Calculated properties

Compound & Symmetry & Functional & Formation enthalpy [eV per atom] & observed \\
\hline
Pt$_4$Tc & #87 & r²SCAN & -0.13 & - \\
VPaO$_5$ & #62 & r²SCAN & -3.18 & - \\
TaYO$_4$ & #141 & r²SCAN & -3.42 & TaYO4 (M' monoclinic, P2/c): formation enthalpy = -2067 kJ/mol, or -3.571 eV/atom (powder, 298 K, oxide melt solution calorimetry with literature oxide enthalpies) \\
CsSe$_3$S$_3$ & #1 & r2SCAN+rVV10 & -0.36 & - \\